Calculations on a Co substitutional (CoIr) in Ir (with 12.5% cobalt) with rSCAN (remark: doubtful) yield a density of states within about 0.4 eV of the Fermi level of 0.895 states/eV per atom, a net spin moment of the cell of 3.36 μB and a largest spin moment on one atom of 2.227 μB. With DFT (PBEsol), we obtain for a Si substitutional on As (SiAs) in hexagonal ordered TaAs0.4P0.6 [P-6m2] (1 out of 6) (remark: doubtful) a density of states within about 0.4 eV of the Fermi level of 0.326 states/eV per atom. Experiment gives PbHfO3 (perovskite, Pbam) a band gap of 3.4 eV (optical measurement). With hybrid DFT (HSE06), we obtain for PbHfO3 [R-3] a calculated smallest direct gap of 4.698 eV. Calculations on monoclinic RhSeI [P2_1/m] with SevenNet-0+D3(BJ) (machine-learned potential) (remark: doubtful: it relaxed to a cell whose proportions differ from the given one's by over 8%; without LO-TO splitting) yield a highest zone-center phonon of 208 cm-1. Calculations on a (100) slab of intermetallic Ru2Co3 (approximately 11 Å thick, {211} in cubic notation, with silver replacing the outermost ruthenium) with HISS yield a calculated band gap of 0.00 eV. With hybrid DFT (HSE06), we obtain for Mg4NbPd5 [P4/mmm] a density of states within about 0.2 eV of the Fermi level of 0.314 states/eV per atom. Calculations on rhombohedral rubidium thallium iodide RbTlI2 [R-3m] with DFT (r2SCAN) yield a volume of 47.3 Å³/atom. Calculations on orthorhombic ordered Sr0.5Ca1.5Ge [Pmc2_1] with r2SCAN+D3(BJ)-ATM yield an electron effective mass of 0.25 m_e.